First-principles data

We ran PBE on BiMn2SbO6 [R3] and found that its largest atomic spin magnetic moment is 3.748 μ_B.
When ordered Hf0.5Ti0.5VO4 [Pm] is calculated with PBEsol0, the largest atomic spin magnetic moment is 1.003 μ_B.
Measurements on KFeSe2 (C2/c) find an ordered moment of 3 μB (powder, for Fe, neutron diffraction). When KFeSe2 [C2/c] is calculated with r²SCAN+rVV10, the largest atomic spin magnetic moment is 3.334 μ_B.
When an isolated sheet of CrBr2 [C2/m] (4 layers) is calculated with PBEsol (remark: not the ground state), the largest atomic spin magnetic moment is 3.430 μ_B.
We ran r2SCAN on a Sb atom occupying a Te lattice site in rocksalt BaTe (1 in 16) (remark: doubtful) and found that its largest atomic spin magnetic moment is 0.467 μ_B.
As measured, unstrained H2NiO2 (beta, brucite type, P-3m1) has an ordered moment of 2 μB (powder, for Ni, neutron diffraction). We ran LDA on H2NiO2 [P-3m1] (under +0.75% of biaxial strain in the (0001) plane) and found that its largest atomic spin magnetic moment is 1.588 μ_B.
Experiment gives BiCrO3 (monoclinic distorted perovskite, C2/c) an ordered moment of 2.55 μB (powder, for Cr, neutron diffraction). When BiCrO3 [R32] is calculated with HSE03, the largest atomic spin magnetic moment is 2.483 μ_B.
When a neutral Na-site vacancy (site 1 of 2) in Na2NiTiO4 [P2/m] (32-atom cell) is calculated with PBE (remark: doubtful: the cell's symmetry or starting geometry may have kept it from a lower structure), the largest atomic spin magnetic moment is 1.470 μ_B.
When Co3ZnF8 [P2/m] is calculated with PBE+U, the largest atomic spin magnetic moment is 2.828 μ_B.
We ran PBE+D3(BJ) on a N atom occupying an O lattice site (site 1 of 4) in Mg5ZnO6 [P2/m] (1 in 12) and found that its largest atomic spin magnetic moment is 0.605 μ_B.
We ran PBE on a neutral Na-site vacancy (site 3 of 3) in Na5LiF6 [P-3m1] (36-atom cell) and found that its largest atomic spin magnetic moment is 0.110 μ_B.
When an isolated sheet of ordered VCl1.5Br1.5 is calculated with rVV10, the largest atomic spin magnetic moment is 1.901 μ_B.